| Compound | Symmetry | Method | Result | measured |
|---|---|---|---|---|
| Ba7V4O17 | R-3m | HSE06 | calculated minimum direct energy gap 4.67 eV | - |
| barium monogermanide | P21/c | HSE06 | calculated minimum direct energy gap 0.58 eV; calculated band gap in the presence of spin-orbit coupling 0.48 eV | - |
| MgZn3O4 | P-43m | HSE06 | calculated minimum direct energy gap 3.06 eV | MgZn3O4 (alloy, P63mc): band gap = 3.83 eV (film, optical absorption) |
| RbNaY2O4 | P-6m2 | r2SCAN | calculated minimum direct energy gap 4.67 eV | - |
| LiAlP4 | P41 | r2SCAN | calculated minimum direct energy gap 1.65 eV | - |
| OsC2O2I2 | P-1 | HSE06 | calculated minimum direct energy gap 3.43 eV; calculated band gap in the presence of spin-orbit coupling 3.14 eV | - |
| LaYAl2O6 | Pmn21 | HSE06 | calculated minimum direct energy gap 6.38 eV; calculated band gap in the presence of spin-orbit coupling 6.35 eV; volumetric mass density 5.95 g/cm^3; formation energy with respect to competing phases 28 meV per atom | - |
| NaB13C2 | Imma | HSE06 | calculated minimum direct energy gap 3.68 eV | - |